Crystal & Symmetry & Case & experiment & Theory & Remark & Result \\
\hline
19H-SiC & - & - & a = 3.08, c = 47.85 Å (19H); SiC (phase not stated): density 3.2 g/cm³ (fiber) & PBE & - & cell length a 3.093 Å; lattice parameter c 48.08 Å; D_calc 3.175 g/cm^3; average nearest-neighbour interatomic distance 1.894 Å; minimum pair distance r_min around Si sites 1.893 Å \\
rhombohedral GeC & R-3m & P = 6 GPa & - & PBE+D3(BJ) & - & D_calc 5.230 g/cm^3; relative change in volume ΔV/V0 -13.25 % \\
tetragonal strontium hafnium tin oxide (Sr3HfSnO7) & I4mm & - & - & WC & - & harmonic mean of the directional hole effective masses 1.329 mₑ \\
trigonal ordered ZnS0.5Te0.5 & P3m1 & - & - & PET-OMAD-S (machine-learned potential) & - & elastic tensor component C44 19.84 GPa; Poisson's ratio νH in the Hill approximation 0.306; isotropic aggregate VP 4.282 km/s; polycrystalline transverse sound velocity 2.263 km/s; Debye temperature ΘD from the average sound velocity 263.0 K \\
rhombohedral MgSiN2 & R3m & ε_biax = +1.5% in the (0001) plane & unstrained MgSiN2 (wurtzite-derived orthorhombic, Pna21): highest zone-centre phonon 1026 cm⁻¹ (powder, Raman) & PBE & without LO-TO splitting & top zone-centre optical mode 1015 cm⁻¹ \\
trigonal tantalum tungsten carbide (TaWC) & P3m1 & - & - & PBE & - & electronic density of states near the Fermi level (within about 0.2 eV) 0.336 states/eV per atom; Fermi velocity averaged over the Fermi surface 6.576 10⁵ m/s; orientationally averaged unscreened plasma frequency 5.628 eV; unscreened plasma energy in the basal plane 5.412 eV; Drude plasma energy ħω_p along the c axis 6.038 eV; mean ρ0 × λ over crystal directions 11.11 10⁻¹⁶ Ω m² \\
wurtzite AlSb & P63mc & - & AlSb (F-43m): shear modulus 31.9 GPa, Young's modulus 83 GPa (polycrystal, 298 K) & LDA & - & Hill shear modulus 29.69 GPa; Young's modulus (Voigt–Reuss–Hill average) 75.90 GPa; elastic tensor component C11 101.0 GPa; elastic tensor component C12 39.61 GPa; elastic tensor component C13 28.74 GPa \\
rhombohedral lithium rhodium cobalt oxide (LiRh3Co2O8) & R3m & - & - & PBE+U & - & mean atomic volume 10.8 Å³/atom \\
trigonal yttrium scandium indium nitride (Y3Sc2InN6) & P3m1 & - & - & PET-OMat-S (machine-learned potential) & - & lowest zone-center optical phonon frequency (negative if imaginary) 69.02 cm⁻¹ \\
trigonal titanium molybdenum nitride (TiMoN2) & P3m1 & - & - & r2SCAN & - & electronic density of states near the Fermi level (within about 0.4 eV) 0.420 states/eV per atom \\
orthorhombic scandium aluminum indium nitride (Sc2AlInN4) & Imma & P = 9 GPa & - & PBE & - & mean atomic volume 10.8 Å³/atom \\
monoclinic BiAsSe4 & Cm & - & - & SCAN & - & electronic density of states near the Fermi level (within about 0.2 eV) 0.473 states/eV per atom \\
zinc blende GaSb & - & - & - & PET-OMat-S (machine-learned potential) & - & mean atomic volume 30.0 Å³/atom \\
tetragonal Y2AgGa intermetallic & P4/mmm & P = 3 GPa & - & PET-OMat-S (machine-learned potential) & without LO-TO splitting & top zone-centre optical mode 159 cm⁻¹ \\
rhombohedral gallium phosphide (GaP) & R-3m & ε_biax = +0.5% in the (11-20) plane & - & MACE-MPA-0+D3(BJ) (machine-learned potential) & - & strain energy 0.557 meV atom⁻¹; average of the two in-plane principal stresses (tension taken as positive) 0.897 GPa \\
hexagonal WPb2 intermetallic & P6_222 & - & - & rev-vdW-DF2 & doubtful & electronic density of states at the Fermi level N(EF) 0.592 states/eV per atom \\